{"compound": "Cd5 Ga1 Mn2", "space_group": "Pbam, No. 55", "system": "lattice parameters set to Mn2Zn5Ga values", "method": "DFT (PBEsol)", "bulk modulus [GPa]": 304}
{"compound": "Na1 O2 Sb1", "space_group": "C2/c, No. 15", "method": "MACE-MPA-0 (machine-learned potential)", "bulk modulus [GPa]": 37}
{"compound": "K", "space_group": "Im-3m, No. 229", "expt.": "bulk modulus = 3.1 GPa (bcc, 298 K)", "method": "r2SCAN meta-GGA", "bulk modulus [GPa]": 3}
{"compound": "beta-FeB", "space_group": "Pnma", "expt.": "bulk modulus = 248 GPa (powder, X-ray diffraction in a diamond anvil cell to 24 GPa)", "method": "PET-OMat-S (machine-learned potential)", "bulk modulus [GPa]": 249}
{"compound": "Cd1 Ge1 Li2 Se2 Te2", "space_group": "Fmm2, No. 42", "method": "SevenNet-0 (machine-learned potential)", "bulk modulus [GPa]": 27}
{"compound": "CdNi3O4", "space_group": "Pm-3n", "method": "CHGNet 0.3.0 (machine-learned potential)", "bulk modulus [GPa]": 97}
{"compound": "Ba7 Bi3 S2", "space_group": "I4/mmm, No. 139", "method": "SevenNet-l3i5 (machine-learned potential)", "bulk modulus [GPa]": 30}
{"compound": "NiAs-type ScTe", "method": "PET-OMat-S (machine-learned potential)", "bulk modulus [GPa]": 65}
{"compound": "Al4 Ca2 Ga3 Li1", "space_group": "P-4m2, No. 115", "method": "r2SCAN meta-GGA", "bulk modulus [GPa]": 58}
{"compound": "NiVSb2", "space_group": "P63/mmc", "method": "HSE06 hybrid DFT", "bulk modulus [GPa]": 127}
{"compound": "U2Fe3Al", "space_group": "P63/mmc", "method": "r2SCAN meta-GGA", "remark": "doubtful", "bulk modulus [GPa]": 107}
{"compound": "Al1 Ni9 Sn2", "space_group": "I4/mmm, No. 139", "system": "I4/mmm-ordered, unlike-pair fraction 67%", "method": "PET-OMat-S (machine-learned potential)", "bulk modulus [GPa]": 168}